CoZr2P [P21/m], (012) surface
functional: r2SCAN+rVV10
surface energy: 1.89 J/m2

D0a Ni3Nb
functional: r2SCAN
average volume per atom: 12.0 Å³ per atom
expt.: volume = 12.32 Å³/atom (diffraction)

Hg4Cs3 [C2/m]
functional: r2SCAN+rVV10
ρ: 6.83 g cm⁻³
energy above the lowest-energy combination of other phases: 5 meV atom⁻¹
cohesive energy (E_coh): 1.01 eV per atom
electronic DOS g(E_F): 0.63 per eV per atom

TaHf2C2 [C2/c]
functional: PBEsol
calculated bandgap: 0.00 eV

AlCd2AgTe4 [I-4]
functional: r2SCAN+rVV10
rigidity modulus: 15 GPa
Young modulus: 40 GPa

fcc Co, (111) surface
functional: r2SCAN
surface energy: 2.41 J/m2
expt.: Co (Fm-3m): mean surface energy = 2.282 J/m² (high temperature, near melting point)

ordered Cd0.2Zn0.8S [P3m1]
functional: r2SCAN
rigidity modulus: 30 GPa
Young modulus: 78 GPa

BeFe2Si [I4/mmm], (114) surface
functional: r2SCAN
surface energy: 2.27 J/m2

Rh2Ge [Pnma], temperature: 300
functional: r2SCAN
remark: without scattering by electrons; metallic, and in good metals electrons carry most of the heat; the lattice part leaves out scattering by electrons, so may be too high
lattice thermal conductivity along the most conductive direction at room temperature (BTE, r2SCAN): 4.34 W m⁻¹ K⁻¹
directionally averaged lattice thermal conductivity κ_l at room temperature for a monoisotopic composition (Peierls–Boltzmann equation, r2SCAN): 3.87 W m⁻¹ K⁻¹
a-axis lattice thermal conductivity at room temperature (r2SCAN, phonon BTE): 3.59 W m⁻¹ K⁻¹
κ_L along b at room temperature (r2SCAN, phonon BTE): 4.34 W m⁻¹ K⁻¹
phonon thermal conductivity along the c axis at room temperature from r2SCAN Boltzmann transport calculations: 3.64 W m⁻¹ K⁻¹

Y5Si6 [Cmmm]
functional: r2SCAN
average formation energy E_f for a vacancy set: 1.22 eV

InBiS3 [P21/m]
functional: QSGW with the vertex
quasiparticle band gap from QSGW including vertex corrections: 2.03 eV
vertex-corrected QSGW direct band gap: 2.24 eV
expt.: InBiS3 (Pnma): band gap = 1.3 eV (film, 500 nm, optical absorption)

CsC2N5 [C2/c], point defect Na_i
functional: r2SCAN
insertion voltage for a single Na atom: -0.24 V
effective volume of one added sodium atom: 11.6 Å^3
M_tot(host cell + one Na atom) − M_tot(host cell): 1 μB

ZrTe3 [P21/m]
functional: r2SCAN+D4
heat of formation: -0.83 eV per atom

BaZrB2O6 [R-3c]
functional: HSE06
calculated bandgap: 6.03 eV

GaFe [R-3m], point defect S_i
functional: r2SCAN
interstitial sulfur binding energy: -2.12 eV
effective volume of one added sulfur atom: 23.7 Å^3
M_tot(host cell + one S atom) − M_tot(host cell): 0.16 μB

ordered Cd0.5Zn0.5S [I-42d]
functional: r2SCAN
heat of formation: -0.89 eV per atom